Computed values

[PET-MAD-S 1.6 (machine-learned potential)] wurtzite MgTe (P63mc), +1.6% (11-20) biaxial strain: V/N = 34.4 A^3/atom [observed: unstrained MgTe (P63mc): volume 32.42 Å³/atom (diffraction)]
[PBE] TiFe (Pm-3m): V/N = 12.9 A^3/atom [observed: volume 13.18 Å³/atom (diffraction)]
[PBE] monoclinic V2ZrTi2N5 (Cm): V/N = 9.9 A^3/atom
[rev-vdW-DF2] orthorhombic Cr2OTeBr2 (Pmm2): V/N = 24.0 A^3/atom
[LDA] tetragonal CuGaSe2 (P4/mmm): V/N = 17.3 A^3/atom [observed: CuGaSe2 (I-42d): volume 21.76 Å³/atom (293 K, diffraction)]
[PET-OMat-S (machine-learned potential)] tetragonal Ge3SSe2 (I4/mmm): V/N = 21.9 A^3/atom
[GFN1-xTB (tight binding)] orthorhombic TiW6 (Fmmm): V/N = 16.7 A^3/atom
[PET-OMat-S (machine-learned potential)] Li2CdSiSe4 (I-4), -1.2% biaxial strain in the (001) plane: V/N = 24.7 A^3/atom
[MACE-MPA-0+D3(BJ) (machine-learned potential)] Sr2HfTiO6 (P4/mmm), -1.2% uniaxial strain along [001]: V/N = 12.9 A^3/atom
[PET-MAD-S 1.6 (machine-learned potential)] orthorhombic CoNiB2 (Amm2), -3% (001) biaxial strain: V/N = 7.4 A^3/atom
[PBEsol] cubic Pd2AgCu (Fm-3m): V/N = 14.4 A^3/atom
[MACE-MPA-0 (machine-learned potential)] tetragonal SrZnRuO4 (I4mm): V/N = 13.2 A^3/atom
[PET-MAD-S 1.6 (machine-learned potential)] rhombohedral Cd2SSe (R-3m): V/N = 21.5 A^3/atom
[PET-OMat-S (machine-learned potential)] tetragonal Ni6SbSe2 (I4mm): V/N = 14.2 A^3/atom
[PBEsol] Cs6AuCuO2 (P-6m2): V/N = 36.1 A^3/atom
[r2SCAN] rhombohedral Zr5C2N3 (R-3m), -1.5% (0001) biaxial strain: V/N = 12.2 A^3/atom
[PBE] rhombohedral Hg7S5Se2 (R3m): V/N = 28.3 A^3/atom
[LDA] trigonal InGaSb2 (P3m1), under 6 GPa pressure: V/N = 28.2 A^3/atom
[MACE-MPA-0 (machine-learned potential)] rock-salt LaS (Fm-3m): V/N = 25.4 A^3/atom [observed: volume 25.08 Å³/atom (diffraction)]
[r2SCAN] Sc (Im-3m): V/N = 25.1 A^3/atom [observed: Sc (P63/mmc): volume 25.00 Å³/atom (diffraction)]
[PET-OMat-S (machine-learned potential)] monoclinic MnNiO2 (P2/m): V/N = 10.5 A^3/atom
[PBE] tetragonal PdCoGaAl (P4mm): V/N = 13.3 A^3/atom
[r2SCAN+rVV10] hexagonal AgCuAl2 (P-6m2): V/N = 14.7 A^3/atom
[MACE-MPA-0 (machine-learned potential)] rhombohedral Sc2GaAlO6 (R3), +1.5% (0001) biaxial strain: V/N = 10.8 A^3/atom